DFT results

- ordered Ta$_{0.25}$Nb$_{0.75}$N in Cm, #8, C$_\text{N}$ (next to 6 Nb), substituted fraction x = 1/12: DFT (r2SCAN) density of states N(E) averaged over approximately E$_F$ ± 0.4 eV 0.252 states/eV per atom
- LaRhSi$_3$(100) in I4mm, #107, 10.6 Å thick film: DFT (PBE) vacuum work function 3.9 eV
- SrSn2As2 in R-3m, under +1.6% of biaxial strain in the (0001) plane: DFT (PBEsol) lattice parameter along the a axis 4.287 Å, unit-cell edge length c 26.01 Å; vs lab value: unstrained SrSn2As2 (R-3m): a = 4.204, c = 26.728 Å (quoted from the structure determination of Asbrand et al.)
- CuAl3 in C2/m, (010) surface, 7.0 Å film: DFT (PBEsol) (remark: doubtful: the k-mesh, or the interpolation on it, may be too coarse) density of states N(E) averaged over approximately E$_F$ ± 0.2 eV 0.406 states/eV per atom
- ThGeO4 in I41/a: DFT-LDA (remark: doubtful: it includes the strain energy of another functional's geometry) ΔH$_f$ -3.2 eV per atom
- Ag in C2/m, #12: DFT (PBE) lattice parameter along the a axis 4.116 Å, length of lattice vector b 4.174 Å, unit-cell edge length c 2.909 Å, lattice angle β of the conventional cell 134.5 °
- ilmenite NaBiO3 in R-3: DFT (PBEsol) calculated band gap E$_g$ 1.3 eV; vs lab value: band gap 2.6 eV
- rutile TiO$_2$(100) in P4$_2$/mnm, #136, 6.9 Å thick film: DFT (PBEsol) ionization potential (IP) 7.8 eV; vs lab value: TiO2 (P42/mnm): ionisation energy 7.67 eV (single crystal, (110) face, UPS work function plus XPS valence-band edge)
- L12 PtAu$_3$: DFT (PBE) density of states N(E) averaged over approximately E$_F$ ± 0.2 eV 0.481 states/eV per atom
- ordered In$_{0.5}$Ga$_{0.5}$P$_{0.5}$Sb$_{0.5}$(11$\bar{2}$0) in R3m, #160, 4.2 Å thick film: PW91 calculated band gap E$_g$ 1.6 eV
- Cs2FI in P4/mbm: PET-MAD-S 1.6+D3(BJ) (machine-learned potential) ΔH$_f$ -2.4 eV per atom
- ordered Sn$_{0.5}$Si$_{0.5}$C in I$\bar{4}$2d, #122: DFT (PBE) compression modulus 165 GPa
- Bi$_2$FeAlO$_6$ in R3, #146, Cd$_\text{Bi}$ (site 1 of 2), substituted fraction x = 1/8: DFT (PBEsol) (remark: not the ground state) lattice parameter along the a axis 5.440 Å, unit-cell edge length c 13.40 Å, mean dopant-site bond length (CN = 6) 2.391 Å, ΔV/V (per-atom volumes) -2.395 %
- Li$_3$Cd(110) in Fm$\bar{3}$m, #225, 9.3 Å thick film: DFT (PBEsol) average nearest-neighbour interatomic distance 2.812 Å, geometric slab thickness excluding atomic radii 7.474 Å, shortest interatomic distance 2.782 Å
- tetragonal scheelite BiVO4 in I41/a, (001) surface, 11.8 Å film: hybrid DFT (HSE06) electron affinity χ 4.7 eV
- Ti4C3N in Pm-3m: r2SCAN+rVV10 density of states N(E) averaged over approximately E$_F$ ± 0.4 eV 0.210 states/eV per atom, Hill-averaged shear modulus G$_H$ 212.4 GPa, E$_{Hill}$ 507.8 GPa, largest normal-mode wavenumber at the simulation cell's Brillouin-zone center 617.4 cm⁻¹, TiN–TiC mixing energy (Fm$\bar{3}$m endmembers as reference) -38.20 meV atom⁻¹, Poisson's ratio (Hill) 0.195
- Al$_5$InP$_6$ in P31m, #157: PET-OMAD-S (machine-learned potential) compression modulus 79 GPa
- rutile SnO2 in P42/mnm, neutral H interstitial, 24-atom cell, O-rich: DFT (PBEsol) energy of formation 0.4 eV
- ordered InTe$_{0.5}$Se$_{0.5}$ in Cm, #8, ultrathin sheet, 1L nanosheet: PBE+D3(BJ) ΔH$_f$ -0.3 eV per atom
- La2Ti2O7 in Cmc21, In substituting for Ti (site 2 of 2), 1 in 8: DFT (PBEsol) lattice parameter along the a axis 3.917 Å, length of lattice vector b 25.53 Å, unit-cell edge length c 5.544 Å, mean dopant-site bond length (CN = 5) 2.109 Å, ΔV/V (per-atom volumes) 1.324 %
- Rb4WSeO6 in P3: DFT (PBE) (remark: doubtful) CBM effective mass 6.97 m_0
- ordered Hf$_{0.5}$Zr$_{0.5}$Se$_2$ in R$\bar{3}$m, #166, V$_\text{Se}^{×}$ (next to 1 Hf, 3 Se and 3 Zr), 24-atom host supercell: DFT (r2SCAN) average outward breathing displacement of the defect's nearest neighbours -0.200 Å, largest displacement of a host atom 0.682 Å
- NbWS$_3$Se in P3m1, #156, V$_\text{S}^{×}$ (site 1 of 3), relative to the pure elements, supercell of 24 atoms: PBE+D3(BJ) energy of formation 3.8 eV
- NbW$_2$CN$_2$ in P3m1, #156, V$_\text{N}^{×}$ (next to 6 W), relative to the pure elements, supercell of 24 atoms: PET-OMat-S (machine-learned potential) energy of formation 1.6 eV
- ordered In$_{0.8}$Al$_{0.2}$P$_{0.6}$Sb$_{0.4}$ in Cm, #8, Te$_\text{Sb}$ (next to 3 Al and 1 In), substituted fraction x = 1/6: DFT (PBEsol) calculated HOMO-LUMO energy gap ΔE$_{HL}$ 0.000 eV
- LaTh$_2$Ir$_3$Cd$_3$ in Amm2, #38: DFT (r2SCAN) density 12.37 g/cm3, average nearest-neighbour interatomic distance 2.872 Å, lattice parameter along the a axis 4.072 Å, length of lattice vector b 13.32 Å, unit-cell edge length c 7.513 Å, mean Th–neighbor distance (11 nearest neighbors) 3.226 Å
- CdHg$_2$Se$_3$(11$\bar{2}$0) in P3m1, #156, 6.5 Å thick film: hybrid DFT (HSE06) calculated band gap E$_g$ 1.7 eV
- ordered Ge$_{0.5}$Si$_{0.5}$O$_2$(100) in P$\bar{4}$2$_1$m, #113, 8.7 Å thick film: PBEsol+D3(BJ) electron affinity χ 5.6 eV
- MnO in R$\bar{3}$m, #166, V$_\text{Mn}^{×}$, 28-atom host supercell: hybrid DFT (HSE06) calculated largest spacing between adjacent energy levels near the Fermi level 1.893 eV, calculated HOMO-LUMO energy gap ΔE$_{HL}$ 0.214 eV, M$_{tot}$ per cell 3 μ_B, maximum spin magnetic moment on a single atom 4.533 μ_B; vs lab value: undoped MnO (manganosite, Fm-3m): band gap 3.6 eV
- beta-Ga$_2$Se$_3$ in Cc, #9, V$_\text{Ga}^{×}$ (site 2 of 2), 30-atom host supercell: DFT-LDA (remark: doubtful: the moment doesn't fit the electron count, so bands are partly filled on this k-mesh) calculated largest spacing between adjacent energy levels near the Fermi level 0.857 eV, calculated HOMO-LUMO energy gap ΔE$_{HL}$ 0.000 eV; vs lab value: undoped Ga2Se3 (β, Cc): band gap 1.98 eV (300 K, indirect, optical absorption)
- AgIn in C2/m, #12: DFT (r2SCAN) density of states N(E) averaged over approximately E$_F$ ± 0.2 eV 0.305 states/eV per atom, average Fermi velocity 12.68 10⁵ m/s
- CuPt-type In$_{0.5}$Al$_{0.5}$P(11$\bar{2}$0), 6.0 Å thick film: PET-OMat-S (machine-learned potential) surface energy per unit area 0.7 J m⁻²